First-principles data

| Formula | Space group | System | Functional | Remark | Result | experiment |
|---|---|---|---|---|---|---|
| FeIr₄Mg₃ | P4/mmm | - | hybrid DFT (HSE06) | - | calculated electronic band gap 0.00 eV | - |
| K2NaAg3C6 | C2/m | - | mBJ | - | electron band mass 0.58 m0 | - |
| Hf₄C₃O | R-3m | constrained to the Ti₄C₃O lattice | BEEF-vdW | - | electronic density of states near the Fermi level (within about 0.2 eV) 0.238 states/eV per atom | - |
| β-beryllia | - | +2% (100) biaxial strain | Tersoff (force field) | - | elastic strain energy 9.162 meV/atom; direction-averaged in-plane stress σ_ip (positive for tension) 8.919 GPa | - |
| HfS3 | P21/m | -0.5% uniaxial strain along [010] | PET-MAD-S 1.6+D3(BJ) (machine-learned potential) | - | volume 20.3 Å3/atom | - |
| Fe₆Pt₅Ni | Immm | +1% (100) biaxial strain | EAM (force field) | - | elastic strain energy 0.983 meV/atom; direction-averaged in-plane stress σ_ip (positive for tension) 1.164 GPa | - |
| TlPbBr3 | Pnma | - | B1WC | - | calculated electronic band gap 3.26 eV | - |
| AgSO3 | P21/m | - | DFT-PBEsol | - | calculated minimum direct band gap 1.460 eV | - |
| Sc4BSb2 | I4/mmm | -3% biaxial strain in the (100) plane | SevenNet-0 (machine-learned potential) | - | volume 20.9 Å3/atom | - |
| V₂Mo₅ | C2/m | - | DFT (LDA) | doubtful: it includes the strain energy of another functional's geometry | E_form -0.09 eV per atom | - |
| CaBi₂TiO₆ | R3 | P = 4 GPa | HSE06+BSE | - | E_b (lowest direct exciton) 0.476 eV; E_X (lowest bright state) 3.772 eV; refractive index at λ = 589 nm from the Bethe–Salpeter equation 2.642 | - |
| CsRbHgTe | P4₂22 | - | DFT (r2SCAN) | - | E_form -0.92 eV per atom | - |
| BeCdHgSe₃ | P3m1 | -1% (0001) biaxial strain | DFT (r2SCAN) | - | volume 24.8 Å3/atom | - |
| Co₂C (dicobalt carbide) | Pnnm | [001] axis strained uniaxially by +1.6% | DFT (r2SCAN) | - | volume 9.0 Å3/atom | unstrained Co2C (Pnnm): volume 9.38 Å³/atom (diffraction) |
| NaAs₄N₃O₆ | P6/mmm | - | rev-vdW-DF2 | - | calculated minimum direct band gap 3.255 eV | - |
| Li₈SF₆ | R-3 | - | PET-MAD-S 1.6+D3(BJ) (machine-learned potential) | without LO-TO splitting | highest optical phonon frequency at Γ 585 cm^-1 | - |
| Mn2CrGaO6 | R3 | - | DFT-PBEsol | - | optical reflectance for 589 nm light 25.49 %; real refractive index (589 nm) 2.614; extinction coefficient at 589 nm 0.986; real refractive index (193 nm) 1.937; extinction coefficient at 193 nm 1.552 | - |
| Pt3ZrTeSe7 | P3m1 | - | rev-vdW-DF2 | - | electronic density of states near the Fermi level (within about 0.4 eV) 0.315 states/eV per atom | - |
| CrNbO₃ | R-3 | - | DFT-PBEsol | - | E_form -2.18 eV per atom | - |
| TiCr₂TaC₂ | P6₃/mmc | - | optB88-vdW | - | electronic density of states near the Fermi level (within about 0.4 eV) 0.825 states/eV per atom | - |
| NbNi₄ | I4/m | - | r²SCAN+rVV10 | - | calculated electronic band gap 0.00 eV | - |
| Rb₂PdNiH₆ | P-3m1 | constrained to the K₂PdNiH₆ lattice | DFT-PBEsol | - | arithmetic mean of the Voigt and Reuss shear moduli 16.58 GPa; Hill Young's modulus E_H 43.63 GPa; elastic stiffness c11 51.83 GPa; elastic stiffness c12 26.86 GPa; elastic stiffness c13 11.80 GPa; elastic stiffness c33 185.4 GPa | - |
| CsNa₂TaTeSe₃ | Cm | - | DFT (LDA) | doubtful: it includes the strain energy of another functional's geometry | E_form -0.88 eV per atom | - |
| MnFeRhGe | F-43m | - | DFT-PBEsol | - | elastic stiffness c12 189.2 GPa; elastic stiffness c44 120.7 GPa; highest spin magnetic moment among all atomic sites 2.983 Bohr magnetons; magnetocrystalline anisotropy K per atom (K > 0 for an easy axis) 0.000 meV/atom; magnetocrystalline anisotropy energy per unit volume (positive values favor an easy axis) 0.000 MJ/m³; orbital moment m_orb of the most strongly magnetic element 0.027 Bohr magnetons | - |
| CaMoO₄ (calcium molybdenum oxide) | I4₁/a | P = 16 GPa | TASK | doubtful | reciprocal of the direction-averaged inverse hole effective mass 2.118 m0 | - |
| WMoRuNi | Pmm2 | [010] axis strained uniaxially by -1.6% | DFT (r2SCAN) | - | unit-cell parameter a 2.773 Å; length of lattice vector b 4.253 Å; unit-cell edge length c 4.703 Å; crystal density 13.16 g/cm³; mean nearest-neighbor separation 2.634 Å; min. W–1NN distance 2.652 Å | - |
| B₃AlN₃Sb | Pm | - | DFT (r2SCAN) | - | volume 11.7 Å3/atom | - |
| Nb3Ir | Pm-3n | - | MACE-MPA-0 (machine-learned potential) | - | longitudinal sound speed in the polycrystalline material 5.329 km s⁻¹; speed of sound (shear waves, polycrystal) 2.794 km s⁻¹; Debye temperature from elastic constants 359.3 K | Debye temperature 377 K (calorimetric, specific heat) |
| KScTe₂ | P6₃/mmc | - | mTASK | - | electron band mass 0.70 m0 | - |
| MgHgZn₂Te₄ | Amm2 | - | mBJ | - | calculated electronic band gap 1.31 eV | - |
| SnGe3O6 | R3 | - | SCAN | - | reciprocal of the direction-averaged inverse hole effective mass 0.861 m0 | - |
| WMoS4 | P-6m2 | - | GFN1-xTB (tight binding) | doubtful: it relaxed to a cell whose proportions differ from the given one's by over 8% | calculated electronic band gap 0.93 eV | WMoS4 (alloy, P63/mmc): band gap 1.4 eV (photoluminescence at ambient conditions) |